DFT-HSE06 run on RhInSr3O6 (R-3c) finished: computed width of the largest electronic gap close to EF = 3.313 eV, computed HOMO-LUMO energy gap ΔEHL = 3.313 eV
HSEsol run on Ta2BaAs2O11 (R-3m), Nb on the Ta site, with 12.5% niobium finished: computed width of the largest electronic gap close to EF = 4.296 eV, computed HOMO-LUMO energy gap ΔEHL = 4.296 eV
DFT-HSE06 run on ordered Sc0.5Ga0.5N (R-3m), neutral missing Ga atom, cell size N_atoms = 28 finished: computed width of the largest electronic gap close to EF = 2.144 eV, computed HOMO-LUMO energy gap ΔEHL = 0.000 eV, total magnetization of the cell = 3 μB, maximum atom-resolved spin moment = 0.308 μB
rVV10 run on InSbCl6 (P312), neutral interstitial Sb, cell size N_atoms = 24 finished: computed width of the largest electronic gap close to EF = 0.875 eV, computed HOMO-LUMO energy gap ΔEHL = 0.000 eV
DFT-HSE06 run on AuKS3 (C2/c) finished: computed width of the largest electronic gap close to EF = 2.711 eV, computed HOMO-LUMO energy gap ΔEHL = 2.711 eV
DFT-r2SCAN run on ordered GaAs0.8Sb0.2 (I-4m2), neutral antisite Ga on the As sublattice (site 2 of 2), cell size N_atoms = 30 finished: computed width of the largest electronic gap close to EF = 0.482 eV, computed HOMO-LUMO energy gap ΔEHL = 0.000 eV
r2SCAN0 run on Ti2ScKO6 (C2/c) finished: computed width of the largest electronic gap close to EF = 6.098 eV, computed HOMO-LUMO energy gap ΔEHL = 6.098 eV
DFT-HSE06 run on BiK2RbI6 (R3), Sn on the Bi site, 1 out of 4 finished: computed width of the largest electronic gap close to EF = 2.074 eV, computed HOMO-LUMO energy gap ΔEHL = 0.602 eV, total magnetization of the cell = 1 μB, maximum atom-resolved spin moment = 0.222 μB
DFT-PBEsol run on VLi2GeO5 (P4/nmm), Mg on the Li site, with 12.5% magnesium finished: computed width of the largest electronic gap close to EF = 2.294 eV, computed HOMO-LUMO energy gap ΔEHL = 0.000 eV
PBE0 run on InGaZnO4 (R3m), Pb substituting for In, 1 in 4 (remark: doubtful: differences from other cells or methods may come from unequal k-meshes, smearings or other settings) finished: computed width of the largest electronic gap close to EF = 1.411 eV; vs experimental value: undoped InGaZnO4 (R-3m): band gap 3.27 eV (powder, optical gap)
DFT-HSE06 run on Ge6S3SeTe2 (P1) finished: computed width of the largest electronic gap close to EF = 0.399 eV, computed HOMO-LUMO energy gap ΔEHL = 0.399 eV
WC run on La2BaS4 (Cmcm), neutral interstitial F, cell size N_atoms = 28 finished: computed width of the largest electronic gap close to EF = 1.486 eV, computed HOMO-LUMO energy gap ΔEHL = 0.000 eV
HISS run on 3R-InCuO2, Rh on the In site, 1 out of 7 finished: computed width of the largest electronic gap close to EF = 2.922 eV, computed HOMO-LUMO energy gap ΔEHL = 2.922 eV
B3PW91 run on ordered GaAs0.625Sb0.375 (P-4), neutral antisite Sb on the As sublattice (site 1 of 4), cell size N_atoms = 32 finished: computed width of the largest electronic gap close to EF = 1.146 eV, computed HOMO-LUMO energy gap ΔEHL = 1.146 eV
DFT-HSE06 run on AlNaP2S6 (Fdd2) finished: computed width of the largest electronic gap close to EF = 3.707 eV, computed HOMO-LUMO energy gap ΔEHL = 3.707 eV
HISS run on delafossite AlCuO2 (R-3m), Ga on the Al site, 1 out of 7 finished: computed width of the largest electronic gap close to EF = 4.285 eV, computed HOMO-LUMO energy gap ΔEHL = 4.285 eV
DFT-HSE06 run on Hg6SSe5 (Cm), neutral missing Hg atom (site 2 of 6), cell size N_atoms = 24 finished: computed width of the largest electronic gap close to EF = 0.319 eV, computed HOMO-LUMO energy gap ΔEHL = 0.000 eV
GW (G0W0 from r2SCAN) run on Tl2MgSiTe4 (I-42m), neutral missing Si atom, cell size N_atoms = 32 finished: computed width of the largest electronic gap close to EF = 1.145 eV, computed HOMO-LUMO energy gap ΔEHL = 1.145 eV
HISS run on Zn2MnO3 (Cc) finished: computed width of the largest electronic gap close to EF = 2.772 eV, computed HOMO-LUMO energy gap ΔEHL = 2.772 eV, maximum atom-resolved spin moment = 4.244 μB
r2SCAN+D3(BJ)-ATM run on ZrNbO4F (P2221) finished: computed width of the largest electronic gap close to EF = 3.596 eV, computed HOMO-LUMO energy gap ΔEHL = 3.596 eV
HSE03 run on SbAuF6 (P-1) finished: computed width of the largest electronic gap close to EF = 2.894 eV, computed HOMO-LUMO energy gap ΔEHL = 2.894 eV
DFT-HSE06 run on ordered Ga0.25Al0.75As (R3m), neutral missing As atom (site 6 of 8), cell size N_atoms = 48 (remark: doubtful) finished: computed width of the largest electronic gap close to EF = 0.600 eV, total magnetization of the cell = 1 μB, maximum atom-resolved spin moment = 0.073 μB; vs experimental value: undoped Ga0.25Al0.75As (alloy, F-43m): band gap 2.0 eV (300 K, indirect, Schottky barrier photoresponse)
HSE12 run on rhombohedral BiFeO3 (R3c) finished: computed width of the largest electronic gap close to EF = 4.025 eV, computed HOMO-LUMO energy gap ΔEHL = 4.025 eV, maximum atom-resolved spin moment = 4.130 μB; vs experimental value: ordered moment 3.75 μB (R3c, for Fe)
DFT-r2SCAN run on AuKRbP (Amm2), Sn on the P site (4-fold site), 1 out of 8 finished: computed width of the largest electronic gap close to EF = 0.765 eV, computed HOMO-LUMO energy gap ΔEHL = 0.230 eV
r2SCAN+D3(BJ)+SOC run on triclinic NbS3, Ti on the Nb site (site 2 of 2), 1 out of 8 finished: computed width of the largest electronic gap close to EF = 0.306 eV, computed HOMO-LUMO energy gap ΔEHL = 0.000 eV; vs experimental value: undoped NbS3 (P-1): band gap 1.0 eV (photoconduction edge)
r2SCAN+D3(BJ) run on gamma-GaSe, Hf on the Ga site (site 2 of 2), 1 out of 14 finished: computed width of the largest electronic gap close to EF = 0.986 eV, computed HOMO-LUMO energy gap ΔEHL = 0.000 eV; vs experimental value: undoped GaSe (R3m): band gap 2.0 eV
DFT-PBEsol run on InAgMg2Te4 (I-42m) finished: computed width of the largest electronic gap close to EF = 1.094 eV, computed HOMO-LUMO energy gap ΔEHL = 1.094 eV
DFT-HSE06 run on Li2Sn2Se3 (P-1) finished: computed width of the largest electronic gap close to EF = 0.688 eV, computed HOMO-LUMO energy gap ΔEHL = 0.688 eV
DFT-PBEsol run on Ag2TeS3 (Cc) finished: computed width of the largest electronic gap close to EF = 0.844 eV, computed HOMO-LUMO energy gap ΔEHL = 0.844 eV
DSH run on TiLu2O5 (P2_1/m), neutral missing O atom (next to 2 Lu and 2 Ti), cell size N_atoms = 32 finished: computed width of the largest electronic gap close to EF = 3.704 eV, computed HOMO-LUMO energy gap ΔEHL = 2.406 eV
DFT (LDA) run on ordered Cs1.5Rb0.5CuP (Pm) finished: computed width of the largest electronic gap close to EF = 0.743 eV, computed HOMO-LUMO energy gap ΔEHL = 0.743 eV
DFT-HSE06 run on SrMg2Bi2 (P-1) finished: computed width of the largest electronic gap close to EF = 0.513 eV, computed HOMO-LUMO energy gap ΔEHL = 0.513 eV